rhombohedral HgPbSSe (R3m, #160) | DFT (PBEsol) (remark: doubtful: it includes the strain energy of another functional's geometry) | formation energy: -0.2 eV per atom
monoclinic ordered InP0.75As0.25 (Cm, #8) | PW91 (remark: doubtful: it includes the strain energy of another functional's geometry) | formation energy: -0.3 eV per atom
tetragonal VHfO4 (I-4m2, #119), spins alternating (110) planes | DFT (PBEsol) | density: 6.641 g/cm³ | mean distance to the nearest neighbour: 1.946 Å
cubic NiCo3Fe4 (Im-3m, #229) | DFT (PBE) | formation energy: 0.0 eV per atom
cubic ZnS, +1.5% shear strain between [110] and [001] | HSE06@PBE | calculated smallest direct gap: 3.353 eV; vs observed: unstrained ZnS (sphalerite, F-43m): band gap 3.6 eV (at Γ)
Sn4SeTe3 (P4/mmm), on the lattice of Pb4SeTe3 | DFT (PBE) | calculated band gap: 0.0 eV
monoclinic Ga5InN4As2 (Cm, #8), +1.5% uniaxial strain along [010] | DFT (PBEsol) | lattice constant a: 12.96 Å | lattice constant b: 3.549 Å | lattice constant c: 8.318 Å | density: 6.042 g/cm³ | mean distance to the nearest neighbour: 2.058 Å | shortest distance from Ga to its first shell of neighbours: 1.932 Å
NiBr2, isolated sheet | DFT (PBEsol) | ionization energy: 5.8 eV
tetragonal NiCuSrAs2 (I-4m2, #119), +0.75% biaxial strain in the (110) plane | PET-OMat-S (machine-learned potential) | energy relative to the unstrained cell: 0.634 meV/atom | mean in-plane stress, positive in tension: 0.732 GPa
Cs2SnF6 (Fm-3m) | DFT-LDA | electron effective mass: 0.63 electron masses
PbF2 (Fm-3m), +3% biaxial strain in the (111) plane | DFT (PBEsol) | volume: 17 Å³ per atom; vs observed: unstrained PbF2 (Fm-3m): volume 17.46 Å³/atom (diffraction)
GeSi2O6 (C2), +0.75% uniaxial strain along [001] | DFT (r2SCAN) | calculated band gap: 5.2 eV
orthorhombic NiHfGe2Si2 (F222, #22) | DFT (PBE) | longest distance from Ge to its first shell of neighbours: 2.867 Å
InBi2Sb3Se9, isolated sheet | HSE06@PBE | calculated smallest direct gap: 1.322 eV
Ti4S3Se4Te (P3m1) | GFN1-xTB (tight binding) (remark: doubtful: it relaxed to a cell whose proportions differ from the given one's by over 8%) | volume: 19 Å³ per atom
In5BP6 (Cm) | DFT (PBEsol) | formation energy: -0.1 eV per atom
monoclinic TaAlO4 (C2/m, #12), P-1 order with 65% unlike pairs | DFT (PBE) | formation energy: -2.9 eV per atom
CuInS2 (R-3m) | DFT (PBEsol) (remark: without LO-TO splitting) | highest zone-center phonon: 259 cm⁻¹; vs observed: CuInS2 (I-42d): highest zone-centre phonon 328 cm⁻¹ (infrared spectroscopy)
GeSi5 (Imm2), at 6 GPa | GFN1-xTB (tight binding) (remark: without LO-TO splitting) | highest zone-center phonon: 490 cm⁻¹
tetragonal TiZrPb2O6 (P4mm, #99), -2% uniaxial strain along [001] | DFT (PBE) | calculated band gap: 2.4 eV
SrFeCO2 (P4/mmm), +2.4% biaxial strain in the (100) plane | DFT-LDA | magnetic moment: 0.3 μB per atom
tetragonal Al4Au4TiBa (P4mm, #99) | PET-OMat-S (machine-learned potential) | shear modulus (Hill average): 7.01 GPa | Young's modulus (Hill average): 20.39 GPa | elastic constant C11: 107.3 GPa | elastic constant C12: 54.57 GPa | elastic constant C13: 66.95 GPa | elastic constant C33: 88.55 GPa
trigonal Sn2AuCo (P-3m1, #164) | DFT (PBE) | volume: 20 Å³ per atom
trigonal SrMn2SbBi (P3m1, #156) | MACE-MPA-0 (machine-learned potential) | lowest optical phonon at the zone centre (negative if imaginary): 54.89 cm⁻¹
gamma-CuBr (F-43m, #216) | GFN1-xTB (tight binding) (remark: without LO-TO splitting) | highest zone-center phonon: 169 cm⁻¹; vs observed: highest zone-centre phonon 135 cm⁻¹ (77 K, inelastic neutron scattering)
rhombohedral MoSeTe (R3m, #160), -2.4% biaxial strain in the (0001) plane | PBE+D3(BJ) | energy relative to the unstrained cell: 15.50 meV/atom | mean in-plane stress, positive in tension: -4.804 GPa
tetragonal ZrGeO4 (I-4m2, #119) | DFT-LDA | bulk modulus: 192 GPa; vs observed: ZrGeO4 (I41/a): bulk modulus 238 GPa
GeSnSSe3, isolated sheet, on the lattice of TiSnSSe3 | DFT (r2SCAN) (remark: doubtful) | electron affinity: 5.5 eV
TiO2(B) (C2/m, #12) | PBE0 | calculated band gap: 5.0 eV; vs observed: band gap 3.0 eV (TiO2 (B), n-type)
rhombohedral ordered AlP0.875As0.125 (R3m, #160), +0.75% biaxial strain in the (0001) plane | DFT (PBE) | electron effective mass: 0.34 electron masses
monoclinic Pt3PdGe4 (Pm, #6) | PET-OMat-S (machine-learned potential) | formation energy: -0.5 eV per atom
rhombohedral TiBi2PbO6 (R3, #146), +2% biaxial strain in the (0001) plane, other dimensions held | PBE0 | calculated band gap: 3.8 eV